DFT results

At the SevenNet-l3i5 (machine-learned potential) level, ordered Mg$_{0.25}$Zn$_{0.75}$GeO$_{3}$ (C2, monoclinic) shows a cell volume per atom of 12 Å^3/atom.

According to DFT (LDA), zinc-blende CdTe (F-43m) has a cell volume per atom of 33 Å^3/atom. Experimentally, it has a volume of 34.01 Å³/atom (diffraction).

At the DFT (r2SCAN) level, TaCr2 (P63/mmc) shows a cell volume per atom of 14 Å^3/atom. In the lab, it shows a volume of 14.11 Å³/atom (diffraction).

According to DFT (r2SCAN), ordered Sn$_{0.5}$Ge$_{2.5}$N$_{4}$ (Pm, monoclinic) has a cell volume per atom of 13 Å^3/atom.

At the DFT-PBE level, In$_{3}$AlGaN$_{2}$Sb$_{3}$ (Cm, monoclinic) shows a cell volume per atom of 24 Å^3/atom.

At the DFT-PBE level, stishovite (silica) shows a cell volume per atom of 8 Å^3/atom. In experiments on SiO2 (P42/mnm), the volume is 7.75 Å³/atom (diffraction).

According to RPBE, TiCoCuAl (P4mm) has a cell volume per atom of 13 Å^3/atom.

At the MACE-MPA-0+D3(BJ) (machine-learned potential) level, ordered SnS$_{1.5}$Se$_{0.5}$ (Pmc2$_{1}$, orthorhombic) shows a cell volume per atom of 23 Å^3/atom.

At the PET-OMAD-S (machine-learned potential) level, TiNbC$_{2}$ (R$\bar{3}$m, rhombohedral) shows a cell volume per atom of 10 Å^3/atom.

At the DFT-PBE level, Gd3Sc4InO12 (P3m1) shows a cell volume per atom of 13 Å^3/atom.

According to DFT (r2SCAN), KNaBiNbO$_{6}$ (F$\bar{4}$3m, cubic) has a cell volume per atom of 13 Å^3/atom.

According to DFT (LDA), AlGe$_{2}$TaO$_{8}$ (I$\bar{4}$m2, tetragonal) has a cell volume per atom of 10 Å^3/atom.

At the MACE-MPA-0 (machine-learned potential) level, BaSrHf2O6 (P4/mmm) shows a cell volume per atom of 15 Å^3/atom.

According to PBE+D3(BJ), 2H-WSSe has a cell volume per atom of 19 Å^3/atom.

At the DFT-PBEsol level, ordered MgSe$_{0.25}$S$_{0.25}$Te$_{0.5}$ (Pm, monoclinic) shows a cell volume per atom of 28 Å^3/atom.

At the DFT-PBEsol level, wurtzite gallium antimonide (P6$_{3}$mc, hexagonal) shows a cell volume per atom of 29 Å^3/atom.

At the DFT-PBEsol level, ordered Cs$_{0.75}$K$_{0.25}$AgO (Imm2, orthorhombic) shows a cell volume per atom of 25 Å^3/atom.

According to PET-OMat-S (machine-learned potential), Ag$_{2}$CoSn (P4/nmm, tetragonal) has a cell volume per atom of 17 Å^3/atom.

According to vdW-DF-cx, TiBr4 (P2/c) has a cell volume per atom of 29 Å^3/atom. When TiBr4 (Pa-3) is measured, the volume is 35.67 Å³/atom (diffraction).

According to MACE-MPA-0 (machine-learned potential), LuScS$_{2}$ (P4/mmm, tetragonal) has a cell volume per atom of 19 Å^3/atom.

According to DFT (r2SCAN), ordered CdS$_{0.25}$Te$_{0.75}$ (Pmm2, orthorhombic) has a cell volume per atom of 33 Å^3/atom.

At the DFT-PBEsol level, MgCuP (Pnma, orthorhombic) shows a cell volume per atom of 14 Å^3/atom.

According to DFT-PBEsol, LiMoC2 (R-3m) has a cell volume per atom of 10 Å^3/atom.

At the DFT-PBEsol level, LaYTaNbO$_{8}$ (C2, monoclinic) shows a cell volume per atom of 13 Å^3/atom.

At the SevenNet-0 (machine-learned potential) level, TiMoC$_{2}$ (R$\bar{3}$m, rhombohedral) shows a cell volume per atom of 10 Å^3/atom.

At the DFT-PBEsol level, zirconium silicon selenide (ZrSiSe) (P4/nmm, tetragonal) shows a cell volume per atom of 18 Å^3/atom. Experimentally, it has a volume of 18.30 Å³/atom (diffraction).

At the DFT-PBE level, ordered Zn$_{0.5}$Hg$_{0.5}$In$_{2}$S$_{4}$ (F$\bar{4}$3m, cubic) shows a cell volume per atom of 23 Å^3/atom.

According to MACE-MPA-0 (machine-learned potential), anti-ThCr2Si2-type Ce$_{2}$BiO$_{2}$ has a cell volume per atom of 21 Å^3/atom. In the lab, it shows a volume of 22.35 Å³/atom (diffraction).

At the SevenNet-l3i5 (machine-learned potential) level, ordered Mg$_{0.2}$Zn$_{0.6}$Cd$_{0.2}$O (Cm, monoclinic) shows a cell volume per atom of 13 Å^3/atom.

According to DFT-PBEsol, GST (Ge$_{2}$Sb$_{2}$Te$_{5}$) (Cm, monoclinic) has a cell volume per atom of 30 Å^3/atom.

At the DFT-PBEsol level, wurtzite ZnTe (P63mc) shows a cell volume per atom of 28 Å^3/atom. In experiments on it, the volume is 27.59 Å³/atom (diffraction).

According to DFT (LDA), ordered Sn$_{0.25}$Ge$_{0.75}$Te$_{0.125}$S$_{0.125}$Se$_{0.75}$ (Cm, monoclinic) has a cell volume per atom of 23 Å^3/atom.